We ran rMS-RPBEl on fluorite-type PtAl2 (Fm-3m) and found that its volume per atom is 17 Å³ per atom. In the lab, it shows a volume of 17.20 Å³/atom (diffraction).

When V6AlGe (Pm-3) is calculated with r²SCAN+rVV10, the volume per atom is 13 Å³ per atom.

We ran PET-OMAD-S (machine-learned potential) on ZrSnO4 (P2_1/c, no. 14) and found that its volume per atom is 12 Å³ per atom.

When HfRuRhGa (F-43m, no. 216) is calculated with LDA, the volume per atom is 15 Å³ per atom.

We ran r²SCAN+D3(BJ)-ATM on BeHg3S4 (I-42m) (-1% biaxial strain in the (001) plane) and found that its volume per atom is 22 Å³ per atom.

When hcp elemental ruthenium (P6_3/mmc, no. 194) (-1.5% [0001] uniaxial strain) is calculated with MACE-MPA-0 (machine-learned potential), the volume per atom is 14 Å³ per atom. Experiment gives unstrained Ru (P63/mmc) a volume of 13.57 Å³/atom (diffraction).

When CoIrPt8 (P4/m, no. 83) is calculated with r²SCAN, the volume per atom is 15 Å³ per atom.

We ran r²SCAN on BaSnSSe (Pmm2, no. 25) and found that its volume per atom is 32 Å³ per atom.

We ran PET-MAD-S 1.6 (machine-learned potential) on Ga5NP4 (Imm2, no. 44) and found that its volume per atom is 18 Å³ per atom.

We ran GGA-PBEsol on CdZnSeTe (I2_12_12_1, no. 24) (under 8 GPa) and found that its volume per atom is 25 Å³ per atom.

When Y3NiZn2Al3 (P-62m) is calculated with GGA-PBEsol, the volume per atom is 19 Å³ per atom.

We ran r²SCAN+SOC on Cu2ZnSnS4 (I-4) (+3.6% biaxial strain in the (001) plane) and found that its volume per atom is 20 Å³ per atom. Measurements on unstrained Cu2ZnSnS4 (I-4) find a volume of 20.02 Å³/atom (293 K, diffraction).